## Nb6InSn (space group Pm-3), +1% uniaxial strain along [001]
PBEsol+DMFT results
largest screened d-shell local moment in the paramagnetic phase: 0.199 μ_B
largest equal-time local magnetic moment of any d shell: 1.755 μ_B
mass enhancement factor: 1.143

## ZrNi2B2 (space group I4/mmm)
GGA-PBEsol results
V/N: 10.1 Å³/atom

## Hf3S5Se (space group No. 8)
HSEsol results
calculated electronic band gap: 1.60 eV
lab value: Hf3S5Se (alloy, P-3m1): band gap = 1.73 eV (300 K, optical absorption edge)

## PdPtF6 (space group No. 148)
r²SCAN results
a: 5.033 Å
unit-cell parameter c: 14.49 Å
ρ_calc: 6.512 g/cm3
average nearest-neighbor distance: 1.988 Å
smallest first-neighbour distance of fluorine: 1.971 Å
maximum distance from F to its first-shell neighbors: 2.107 Å
lab value: a = 5.04, c = 14.18 Å (LiSbF6 type)

## Nb4TaCN4 (space group No. 187)
HSE results
V/N: 10.8 Å³/atom

## PbSiN2 (space group No. 122)
HSE results
ρ_calc: 8.111 g/cm3
average nearest-neighbor distance: 1.972 Å
a: 5.389 Å
unit-cell parameter c: 7.424 Å
⟨dNN⟩ (Pb site, 4-fold coordination): 2.654 Å

## rhenium triboride (space group No. 166)
r²SCAN results
V/N: 9.1 Å³/atom

## rubidium hexafluorotantalate (space group No. 225)
GGA-PBEsol results
low-frequency dielectric constant: 3.6